First-principles data

| Formula | Symmetry | System | Method | Remark | Total magnetic moment per atom [Bohr magnetons per atom] | expt. |
|---|---|---|---|---|---|---|
| intermetallic CeAg2In | Fm-3m | - | LDA | - | 0.13 | - |
| Co2PdGeSi2 | P4/mmm | - | optB86b-vdW | - | 0.18 | - |
| wolframite-type ferric vanadate | P2/c | - | HSE06 | - | 0.83 | - |
| intermetallic FePt3Ni12 | P4/mmm | - | v2-sregTM | - | 0.77 | - |
| OsTlBr6 | R-3m | - | LDA | - | 0.00 | - |
| Hf3VO8 | R-3m | - | HSE06 | - | 0.08 | - |
| intermetallic CoRu5 | Amm2 | - | HSE06 | - | 0.37 | - |
| Cr2HfZr2S8 (chromium hafnium zirconium sulfide) | C2/m | - | r²SCAN | - | 0.61 | - |
| intermetallic V2NbCo3 | P4/mmm | - | HSE06 | doubtful: it relaxed to a cell whose proportions differ from the given one's by over 8% | 1.02 | - |
| intermetallic Mn3FeAl4 | P4/mmm | ε_[001] = -4.5%, uniaxial | PBEsol | - | 0.77 | - |
| intermetallic Fe2PdNi6 | C2/m | - | r²SCAN | - | 1.18 | - |
| ordered Fe3Ga0.5In0.5 | P4/mmm | - | LDA (VWN) | - | 1.74 | - |
| Np2Rh2In | P4/mbm | - | PBEsol+SOC | - | 1.11 | - |
| intermetallic NpGa3 | P4/mmm | ε_[110] = +0.75%, uniaxial | HSE06 | not the ground state | 0.00 | - |
| intermetallic FeCoPtNi | P2/m | biaxially strained by +1% in the (100) plane | vdW-DF-C09 | - | 1.36 | unstrained Fe0.25Co0.25Ni0.25Pt0.25 (alloy, Fm-3m): saturation moment per atom = 1.464 μB (magnetization isotherm at 50 K) |
| ZrCrSi4C6 | Pmm2 | ε_[001] = -3%, uniaxial | r2SCAN+SOC | - | 0.16 | - |